Calculated properties

B2Cd2MnO6 [P-1]; PBE+U; net moment: 0.00 μB/atom
Co2V [P-3m1], on the lattice of VCr2; RPBE; net moment: 0.74 μB/atom
ClCr2F2N [Pmmm]; DFT-PBEsol; net moment: 0.72 μB/atom
Al3CrO6 [R3], at 3 GPa; DFT-HSE06; net moment: 0.30 μB/atom
BaMn2Sb2 [I4/mmm]; revTPSS; net moment: 0.00 μB/atom
MnS [R-3m], -3.6% biaxial strain in the (0001) plane, other dimensions held; DFT (LDA); net moment: 0.00 μB/atom
NbO4Ti [I-4m2]; DFT-PBEsol; net moment: 0.09 μB/atom
Cr3F10Na [Fdd2]; PBE+U; net moment: 0.21 μB/atom
V2TaMoO8 [Cmmm], -2.25% uniaxial strain along [100]; DFT-PBE; net moment: 0.41 μB/atom
CoNi [Pm-3m]; DFT-PBEsol; net moment: 1.13 μB/atom; vs experiment: CoNi (Fm-3m): saturation moment per atom 1.2 μB (extrapolated to 0 K and infinite field, magnetic induction)
ordered Ta0.5Nb0.5Co2 [F-43m], +2% uniaxial strain along [001]; SCAN; net moment: 1.00 μB/atom
MnFePtPd [P4mm], on the lattice of MnFePtNi; DFT-PBE; net moment: 1.79 μB/atom
A15 GaV3 [Pm-3n], +3.6% shear strain between [001] and [110]; DFT-PBE; net moment: 0.13 μB/atom
FeMnPb2Y2 [P-4m2]; RPBE; net moment: 1.08 μB/atom
α-Fe; revPBE; net moment: 2.25 μB/atom; vs experiment: saturation moment per atom 2.221 μB
MnOsTi2 [Fm-3m], at 1.5 GPa; DFT-PBE; net moment: 0.12 μB/atom
CoFeMn [P3m1], +2.4% uniaxial strain along [11-20]; DFT (LDA); net moment: 0.00 μB/atom
Cs3CoBr5 [I4/mcm], spins alternating (101) planes; PBEsol+U; net moment: 0.00 μB/atom
FeNaO2 [C2/m], +1.5% biaxial strain in the (001) plane; BLYP; net moment: 0.00 μB/atom; vs experiment: unstrained FeNaO2 (R-3m): saturation moment per atom 1.25 μB (in a saturating field, pulsed-field magnetization to 25 T)
Co3IrSiGe [Pm]; DFT-PBE; net moment: 0.28 μB/atom
Fe2NiPt [I4/mmm], on the lattice of Fe2CoNi; DFT-PBEsol; net moment: 1.53 μB/atom
O4TiV [P2_1/c]; vdW-DF-C09; net moment: 0.16 μB/atom
CoMn2Pd [P4/mmm]; DFT-PBE (remark: doubtful); net moment: 2.26 μB/atom
CoF2 [P42/mnm], +1.6% biaxial strain in the (001) plane; DFT (LDA); net moment: 1.00 μB/atom
Sr2RuNbO6 [P4/mmm]; DFT-r2SCAN; net moment: 0.12 μB/atom
MnNi6Pt [P4/mmm]; DFT-r2SCAN; net moment: 1.05 μB/atom
Ni11O13Zn2 [Immm]; DFT-r2SCAN; net moment: 0.08 μB/atom
AlB2Mn2 MAB phase; LDA (VWN); net moment: 0.07 μB/atom
MgO4SrV [I4mm], at 5 GPa; optB88-vdW; net moment: 0.12 μB/atom
FeVO4 [Cmcm], +2.25% shear strain between [001] and [010]; r²SCAN0 (remark: not the ground state); net moment: 0.83 μB/atom
AgCoCu6 [P4/mmm], -1% biaxial strain in the (001) plane; DFT-PBEsol; net moment: 0.14 μB/atom
Fe2GeO4 [Fd-3m], +1.5% biaxial strain in the (111) plane; optB86b-vdW; net moment: 1.14 μB/atom